DFT results

We ran HSE06@PBE on LiNO3 in R-3c (under uniaxial strain of +1.5% in the [1-100] direction, other dimensions fixed) and found that its calculated band gap is 5.23 eV.

We ran DFT (r2SCAN) on chalcopyrite ZnGeAs2 in I-42d ((100) plane strained biaxially by +1%) and found that its calculated band gap is 0.51 eV. Experiment gives unstrained ZnGeAs2 (chalcopyrite, I-42d) a band gap of 1.16 eV.

When SiGe3N4O2 in P1 is calculated with hybrid DFT (HSE06), the calculated band gap is 5.04 eV.

When Au2Mn in I4/mmm is calculated with DFT-PBEsol, the calculated band gap is 0.00 eV.

We ran HSE06+D3(BJ) on NaHS in Aem2 (in the unit cell of AgHS) and found that its calculated band gap is 4.58 eV.

We ran DFT (r2SCAN) on Ge2SnTe4 in C2/m (-0.8% biaxial strain in the (001) plane) and found that its calculated band gap is 0.00 eV.

When NbAg2 in P6/mmm (sheared by +2.25% between the [0001] and [1-100] axes) is calculated with DFT-PBEsol, the calculated band gap is 0.00 eV.

We ran DFT-PBEsol on ScGa2N3 in Amm2 (in the unit cell of ScAl2N3) and found that its calculated band gap is 1.22 eV.

When C12H8O2S in C2/c (P = 1.5 GPa) is calculated with B3PW91, the calculated band gap is 4.05 eV.

When Rh4NiCu5 in P3m1 is calculated with HISS, the calculated band gap is 0.00 eV.

We ran r²SCAN+rVV10 on CdBi2O4 in C2/m and found that its calculated band gap is 1.98 eV.

We ran hybrid DFT (HSE06) on ordered Mg0.5Zn0.5Pt3 in Fm-3m (ε_biax = -2.4% in the (111) plane, all other strains zero) and found that its calculated band gap is 0.00 eV.

When Zr2SnSSe5 in Cm ((001) plane strained biaxially by +0.8%) is calculated with HSE06+D3(BJ), the calculated band gap is 0.52 eV.

When Zn4P6N12O in I-43m is calculated with PBEsol+SOC, the calculated band gap is 2.96 eV.

We ran GW (G0W0@r²SCAN) on BaCaGeS4 in P21/m (-3% uniaxial strain along [100]) and found that its calculated band gap is 4.26 eV.

When Pt2BiSbAs2 in P21 is calculated with DFT (r2SCAN), the calculated band gap is 0.00 eV.

When ScIn3C3 in P63/mmc (in the unit cell of ScGa3C3) is calculated with GW (G0W0@HSE06), the calculated band gap is 1.39 eV.

When VOBr2 in Immm (spin-polarized, FM) is calculated with HSE06+D3(BJ), the calculated band gap is 1.12 eV.

We ran DFT-PBEsol on WPd7 in I4/mmm (at 6 GPa) and found that its calculated band gap is 0.00 eV.

We ran DFT-PBEsol on Ni3Au3Sn2 in Pm ((001) plane strained biaxially by -0.8%) and found that its calculated band gap is 0.00 eV.

When VCu3 in Pm-3m (in the unit cell of VIr3) is calculated with hybrid DFT (HSE06), the calculated band gap is 0.00 eV.

We ran DFT-PBEsol on GdY3Cu2O8 in Amm2 (-1% uniaxial strain along [010]) and found that its calculated band gap is 0.00 eV.

When Cu2CdSiS4 in I-42m is calculated with M11, the calculated band gap is 7.17 eV. In the lab, Cu2CdSiS4 (Pmn21) shows a band gap of 2.52 eV (powder, UV/Vis/NIR diffuse reflectance).

We ran DFT (LDA) on 21R-SiC (P = 8 GPa) and found that its calculated band gap is 1.87 eV. Measurements on SiC (21R, R3m) at ambient pressure find a band gap of 2.86 eV (exciton energy gap, at 4.2 or 6 K).